According to SOGGA, Cl_Se (next to 2 Pt and 1 Ta) in a sheet of PtS₂Se₂Ta (x_Cl = 12.5%) has an electronic DOS in a window of about ±0.4 eV centered on the Fermi energy of 0.239 states/eV per atom. According to HSE, Mn_V (6-fold site) in C₄Ti₂V₃ (C2/m) (1 out of 9) has an electronic DOS in a window of about ±0.4 eV centered on the Fermi energy of 0.302 states/eV per atom, a spin polarisation of the electronic states near the Fermi level of 1.76 %, a M_tot per cell of 2.263 Bohr magnetons and a highest spin magnetic moment among all atomic sites of 3.029 Bohr magnetons. According to mBEEF, the (110) surface of Cs2HgF6 (Fm-3m) (6.4 Å film) has a vacuum work function of 7.65 eV. At the PET-OMat-S (machine-learned potential) level, the (001) surface of LaRhSn2 (Cmcm) (4.6 Å film) shows a γ_surf of 0.79 J/m2. At the r²SCAN level, Ga_Sn (site 2 of 2) in Ge₃Si₂Sn (Pmm2) (1 out of 8) shows a substitutional energy of -0.20 eV. At the PET-OMat-S (machine-learned potential) level, the AgNiZn₄(100) surface (C2/m) (12.9-Å-thick slab) shows a γ_surf of 0.82 J/m2. At the GAM level, Pd_Ni in L12 Ni₃Pt (Pm-3m) (1 out of 24) shows an electronic DOS in a window of about ±0.4 eV centered on the Fermi energy of 1.435 states/eV per atom, a spin polarisation of the electronic states near the Fermi level of -72.69 %, a M_tot per cell of 20.97 Bohr magnetons and a highest spin magnetic moment among all atomic sites of 0.810 Bohr magnetons. At the r²SCAN level, S_O (site 4 of 5) in LaO₈RbW₂ (C2/m) (1 out of 16) shows a calculated largest gap near E_F of 3.022 eV and a calculated highest occupied to lowest unoccupied eigenvalue gap of 3.022 eV. At the r2SCAN+SOC level, Te_Se⁰ (site 4 of 6) in Se₃TeTiZr (Pm) (calculated in a cell of 24 atoms) shows an electronic DOS in a window of about ±0.4 eV centered on the Fermi energy of 0.306 states/eV per atom. At the PET-OMat-S (machine-learned potential) level, AuBaNiP (P4/nmm) shows a volume of 22.2 Å³ per atom. According to N12, the (110) surface of MnFe2PtNi2 (P4mm) (3.7 Å film) (remark: not the ground state) has a vacuum work function of 4.45 eV. According to GGA-PBEsol, Mo_Ta (site 3 of 3) in C₇Ta₆Ti (R-3m) (x_Mo = 16.7%) has an electronic DOS in a window of about ±0.4 eV centered on the Fermi energy of 0.348 states/eV per atom. At the GGA-PBEsol level, Cd₄SSe₆Te₃Zn₆ (Pm) shows a crystal density of 5.543 g/cm3, a nearest-neighbor distance averaged over all atoms of 2.506 Å, an a-axis length of 7.208 Å, a lattice parameter b of 4.163 Å, a unit-cell parameter c of 17.44 Å and a lattice parameter β (conventional cell) of 97.83 deg. At the r²SCAN level, the (110) surface of SrLa5In4 (P4/mmm) (11.0 Å film) shows a nearest-neighbor distance averaged over all atoms of 3.384 Å, a geometric slab thickness excluding atomic radii of 9.055 Å and a shortest interatomic distance of 3.160 Å. At the PET-OMAD-S+D3(BJ) (machine-learned potential) level, a two-dimensional structure of AsCoO₄ (C2/m) (2 ML) shows a cleavage energy of 0.46 J/m2. According to r²SCAN, Ag_Mg in B₄Co₄MgSc (P4/mmm) (1 out of 4) has a substitutional energy of 1.45 eV. At the HSE level, v_Te⁰ (next to 2 Zn) in Cd₂SnTe₅Zn₂ (Cm) (calculated in a cell of 30 atoms) shows an average nearest-neighbor outward relaxation at the defect site of -0.059 Å and a maximum host-atom displacement Δr_max of 2.707 Å. At the TPSSh level, Bi₄FO₁₉Rb₄Sr₈ (Fmmm) shows a calculated largest gap near E_F of 1.719 eV and a calculated highest occupied to lowest unoccupied eigenvalue gap of 0.000 eV. According to r2SCAN+SOC, Br₆Fr₂Nb (Fm-3m) (remark: doubtful: it includes the strain energy of another functional's geometry) has a formation enthalpy of -1.65 eV/atom. According to optB86b-vdW, the Rh₂Ru(11-20) surface (P-3m1) (6.7-Å-thick slab) has a vacuum work function of 4.66 eV. According to GGA-PBEsol, CuO₂Rb (C2/c) has a volume of 19.4 Å³ per atom. In the lab, CuO2Rb (Cmcm) shows a volume of 19.50 Å³/atom (diffraction). At the HSE level, Ir_Pt (site 1 of 3) in PtS (P4₂/m) (1 out of 16) shows a substitutional energy of 1.40 eV. At the r2SCAN+rVV10 level, the (11-20) surface of Ru2PtNiAl4 (R-3m) (4.2 Å film) shows a vacuum work function of 4.92 eV. At the r2SCAN+rVV10 level, AgAu (P-6m2) (remark: doubtful: it includes the strain energy of another functional's geometry) shows a formation enthalpy of -0.05 eV/atom. Experiment gives Ag0.5Au0.5 (alloy, Fm-3m) a formation enthalpy of -0.95 kcal/mol (solid solution). According to PET-OMAD-S (machine-learned potential), Sb_In⁰ (site 2 of 3) in AlIn₅Sb₆ (P-4m2) (relative to the pure elements, supercell of 24 atoms) has a formation enthalpy of 1.14 eV. At the r2SCAN+D3(BJ) level, a two-dimensional structure of I₂NbSSe (P-1) (1L) shows a cleavage energy of 0.25 J/m2. According to GGA-PBEsol, Li substituting for Zn in ZnSiN2 (I-42d) (1 in 8) has a M_tot per cell of 0.994 Bohr magnetons and a highest spin magnetic moment among all atomic sites of 0.109 Bohr magnetons. According to DD-RSH-CAM, Mg₃Nb₆O₁₁ (P-3m1) has a calculated largest gap near E_F of 1.586 eV and a calculated highest occupied to lowest unoccupied eigenvalue gap of 1.586 eV. At the HSE level, the AgAl(100) surface (P4/mmm) (12.8-Å-thick slab) (remark: doubtful: it includes the strain energy of another functional's geometry) shows a γ_surf of 0.86 J/m2. According to r2SCAN+D3(BJ), a two-dimensional structure of ordered WS₁.₄Se₀.₆ (Cm) (1L) has a nearest-neighbor distance averaged over all atoms of 2.427 Å, a height difference Δz between the highest and lowest atoms of 3.458 Å, an a-axis length of 3.210 Å and a lattice parameter b of 27.75 Å. According to HSE, the fluorite-type F₂Hg(110) surface (9.8-Å-thick slab) has a calculated minimum direct band gap of 2.859 eV. According to HSE, Mo_W (next to 7 Ta and 7 W) in Ta₇W₅ (Cmmm) (1 out of 10) has an electronic DOS in a window of about ±0.4 eV centered on the Fermi energy of 0.680 states/eV per atom.